Simulation summary

Crystal	Symmetry	Case	Theory	Remark	Cell volume per atom [Å³/atom]	experiment
CaCoAuSi2	I-4m2, no. 119	-	HSEsol	doubtful	17.0	-
Nb2Ru4TiAl	P4/mmm, no. 123	2:2 superlattice	DFT-r2SCAN	-	14.8	-
wolframite-type scandium niobate	-	-	DFT-HSE06	-	11.6	-
Zr2PtCo3Si4	P-4m2, no. 115	-	DFT-r2SCAN	-	13.9	-
Zr4TaWAu2	Pmma, no. 51	2:2 superlattice	SevenNet-l3i5 (machine-learned potential)	-	20.3	-
MoWAl10	P321, no. 150	2:2 superlattice	DFT-PBEsol	-	15.1	-
Cu4SnGeS2Te4	Pmm2, no. 25	1:1 superlattice	DFT-PBEsol	-	24.1	-
PbFCl-type lanthanum fluoride selenide	-	-	SevenNet-l3i5 (machine-learned potential)	-	20.8	-
Ni4Si	Cmmm	-	SOGGA	-	11.3	-
Hf2Zr2C2SeS	P3m1, no. 156	2:2 superlattice	DFT-PBEsol	-	15.2	-
PdNiSi	P4/nmm, no. 129	-	DFT-r2SCAN	-	12.6	-
molybdenum phosphide	P63/mmc, no. 194	-	DFT (LDA)	-	13.9	MoP (P-6m2): volume = 14.35 Å³/atom (diffraction)
Pt3PdCoNiSi6	Pm, no. 6	-	HSE12s	-	13.1	-
MgCdTe2	P-3m1, no. 164	1:1 superlattice	DFT (LDA)	-	25.8	-
rutile germanium dioxide	P42/mnm, no. 136	-	vdW-DF3-opt1	-	9.5	volume = 9.26 Å³/atom (diffraction)
Hf4ZnSn	P4/mmm, no. 123	1:1 superlattice	DFT (LDA)	-	19.6	-
Ti2Pt	I4/mmm, no. 139	-	PET-OMat-S (machine-learned potential)	-	16.0	-
Hf2Zr2FeCoNi2	Amm2, no. 38	1:1 superlattice	SevenNet-0 (machine-learned potential)	-	16.3	-
trititanium aluminide	P63/mmc, no. 194	-	PET-MAD-S 1.6 (machine-learned potential)	-	16.7	volume = 16.72 Å³/atom (300 K, diffraction)
AlGaN2	R3m, no. 160	2:2 superlattice	DFT-PBEsol	-	10.9	-
VRh	Cmmm, no. 65	-	DFT-PBEsol	-	13.2	VRh (P4/mmm): volume = 13.58 Å³/atom (diffraction)
Hf2Sn2S2Se5Te	P3m1, no. 156	4:4 superlattice	rev-vdW-DF2	-	25.4	-
bct tin	I4/mmm, no. 139	-	DFT-PBEsol	-	26.2	volume = 29.51 Å³/atom (diffraction)
tantalum disilicide	Fddd, no. 70	-	r2SCAN+D3(BJ)+SOC	-	14.3	TaSi2 (P6422): volume = 14.47 Å³/atom (diffraction)